{"formula": "LuMn15Sb16Sr8", "sg": "Cm, no. 8", "xc": "hybrid DFT (HSE06)", "calculated band gap [eV]": 0.00}
{"formula": "BiRh2Sb(10-10) slab", "sg": "P-6m2, no. 187", "xc": "RPBE", "adsorption energy of O by RPBE [eV]": 1.75}
{"formula": "Bi3S6Sb", "sg": "P21/m, no. 11", "xc": "G0W0 with spin-orbit coupling", "calculated band gap [eV]": 1.54}
{"formula": "two-layer pseudowollastonite (CaO3Si)", "xc": "hybrid DFT (HSE06)", "volume [Å³/atom]": 13.3, "experiment": "volume = 13.27 Å³/atom (diffraction)"}
{"formula": "ordered InTe0.5Se0.5", "sg": "R3m, no. 160", "xc": "DFT (r2SCAN)", "electronic permittivity by r2SCAN": 7.50}
{"formula": "NbO8Rb3", "sg": "I-42m, no. 121", "xc": "DFT (r2SCAN)", "bulk modulus [GPa]": 34}
{"formula": "ordered MgTe0.75Se0.25", "sg": "Pmm2, no. 25", "xc": "hybrid DFT (HSE06)", "calculated least direct gap [eV]": 2.95, "calculated band gap with spin-orbit coupling [eV]": 2.73}
{"formula": "Ba2O6SeSr", "sg": "Fm-3m, no. 225", "xc": "DFT (r2SCAN)", "magnetic moment [μB/atom]": 0.00}
{"formula": "C2NaNdO6", "sg": "Pmc21, no. 26", "xc": "G₀W₀@r²SCAN, before the exciton", "remark": "4f levels left out", "calculated band gap by G0W0, before the exciton [eV]": 8.17}
{"formula": "Mg4CdTe5", "sg": "I-4", "xc": "r²SCAN+rVV10", "magnetic moment [μB/atom]": 0.00}
{"formula": "P2Te2O9", "sg": "Cc", "xc": "hybrid DFT (HSE06)", "magnetic moment [μB/atom]": 0.00}
{"formula": "olivine-type GeMg2S4", "xc": "DFT (r2SCAN)", "density [g/cm³]": 2.88, "energy above competing phases [meV/atom]": -38, "cohesive energy [eV/atom]": 3.89}